PBE+D3(BJ) predicts that a neutral interstitial lithium atom in Al2AsSb [R3m] (28-atom cell, from the pure elements) (remark: doubtful: it includes the strain energy of another functional's geometry) has a defect formation energy of 0.09 eV. r2SCAN+D3(BJ)-ATM gives niobium incorporated on the silicon sublattice (site 1 of 2) in HfZrSi2O8 [Cm] (1 in 6) a net spin moment of the cell of 1 μB and a largest spin moment on one atom of 0.358 μB. DFT (PBEsol) gives the (001) facet of rocksalt KH (16.8 Å film) a surface energy of 0.15 J/m2. LAK gives a sheet of CdCl2-type CoCl2 [R-3m] (4 layers) a largest spin moment on one atom of 2.667 μB. DFT (PBE) gives the (100) facet of LaAgAl3 [I4mm] (6.6 Å film) a work function of 3.69 eV. DFT-LDA predicts that IrNiSi [P-62m] (remark: doubtful: it includes the strain energy of another functional's geometry) has an energy of formation of -0.54 eV/atom. LDA+U gives a neutral Rh vacancy in MnRh2O4 [Fd-3m] (28-atom cell) (remark: doubtful) a net spin moment of the cell of 0.014 μB and a largest spin moment on one atom of 4.494 μB. SCAN predicts that a neutral Ga vacancy (site 2 of 2) in ScAlGa2N4 [R3m] (under +0.8% of biaxial strain in the (0001) plane, 32-atom cell) has a largest spin moment on one atom of 0.381 μB. Measurements on MgZnO2 (alloy, P63mc) find a band gap of 4.5 eV (film). DFT-LDA predicts that the (10-10) facet of MgZnO2 [R-3m] (5.3 Å film) has a calculated smallest direct gap of 0.916 eV. DFT (PBEsol) gives the (100) facet of KIn2Ga2 [I4/mmm] (6.9 Å film) a surface energy of 0.58 J/m2. In experiments on the (10-10) surface of GaN (P63mc), the electron affinity is 4.06 eV ((10-10) face, scanning tunnelling spectroscopy in vacuum). HSE06@PBE gives the (10-10) facet of wurtzite GaN (8.4 Å film) an electron affinity of 3.89 eV. optB88-vdW predicts that scandium incorporated on the hafnium sublattice (site 1 of 2) in Hf3Nb2C5 [R-3m] (11.1% Sc) has a density of states within about 0.4 eV of the Fermi level of 0.280 states/eV per atom. DFT (PBE) predicts that a neutral niobium antisite on the tantalum site in TaNbP2 [Imm2] (under -2% of biaxial strain in the (001) plane ({001} on the underlying tetragonal axes), 36-atom cell) has a mean outward shift of the defect site's first shell of neighbours of -0.001 Å and a largest shift of a host atom of 0.005 Å. LDA+U predicts that SnPbZrTiO6 [R3m] has a hole mass (harmonic mean over directions) of 0.626 m_e. DFT (PBEsol) predicts that a (111) surface slab of La2MnGa6 (about 10 Å thick (on the ordered crystal's own axes), with Ge for the outermost Ga) has a density of states within about 0.2 eV of the Fermi level of 0.350 states/eV per atom, a spin polarisation near the Fermi level of 3.47 % and a largest spin moment on one atom of 2.910 μB. DFT (PBEsol) predicts that a neutral aluminum antisite on the indium site (site 2 of 2) in In2GaAl2As5 [Cm] (30-atom cell) has a mean outward shift of the defect site's first shell of neighbours of -0.135 Å and a largest shift of a host atom of 0.159 Å.